Computed values

SevenNet-l3i5 (machine-learned potential) gives a (001)-oriented monoclinic hafnium titanate surface in P2/c (7.7-Å-thick slab) a surface energy σ of 1.03 J m-2.

PBEsol predicts that orthorhombic TaMoCo₂ in Pmmm has a unit-cell parameter a of 2.692 angstrom, a unit-cell parameter b of 3.623 angstrom, a c-axis lattice parameter of 5.356 angstrom, a density of 12.55 g/cc, an avg. NN distance rNN of 2.603 angstrom and a minimum interatomic distance of 2.583 angstrom.

SevenNet-l3i5 (machine-learned potential) gives β-gallium nitride an average volume per atom of 11.8 Å3/atom. In experiments on GaN (P63mc), the volume is 11.52 Å³/atom (diffraction).

PBEsol predicts that a (001)-oriented monoclinic aluminum phosphate surface in P2₁ (13.4-Å-thick slab) has a computed VBM–CBM gap of 4.68 eV. In the lab, bulk AlPO4 (phase not stated) shows an optical gap of 8.1 eV.

PBE predicts that a (10-10)-oriented hexagonal silicon carbide surface in P6₃/mmc (9.9-Å-thick slab) has a surface energy σ of 2.98 J m-2. Experiment gives SiC (phase not stated) a mean surface energy of 2.8 J/m² (ceramic).

LDA predicts that a (11-20)-oriented rhombohedral TiAlO₃ surface in R3c (4.9-Å-thick slab) has a surface energy σ of 1.67 J m-2.

r2SCAN predicts that a Bi substitutional on Hf (Bi_Hf) (site 2 of 2) in tetragonal Hf₂GeSiO₈ in I-4 (1 of 4 replaced) (remark: doubtful: the moment doesn't fit the electron count, so bands are partly filled on this k-mesh) has a total magnetic moment per cell of 0.751 μ_B and a highest spin magnetic moment among all atomic sites of 0.131 μ_B.

HSE06 predicts that Cu substituting for Mg (next to 2 As and 3 Br) in Mg4AsBr3Cl2 in P-62m (25% Cu) (remark: doubtful) has a computed largest gap near EF of 0.749 eV, a total magnetic moment per cell of 0.333 μ_B and a highest spin magnetic moment among all atomic sites of 0.119 μ_B.

LDA predicts that rock-salt hafnium carbide has an average volume per atom of 12.0 Å3/atom.

PBEsol predicts that trigonal Cu₆SeS₅ in P3m1 has a density of states N(E) averaged over approximately EF ± 0.4 eV of 0.313 states/eV per atom.

r2SCAN gives a (110)-oriented monoclinic CoAl₇ surface in P2/m (9.6-Å-thick slab) a vacuum work function of 4.14 eV.

LDA gives tetragonal B₂AsN in P-4m2 a bulk modulus B0 of 214 GPa.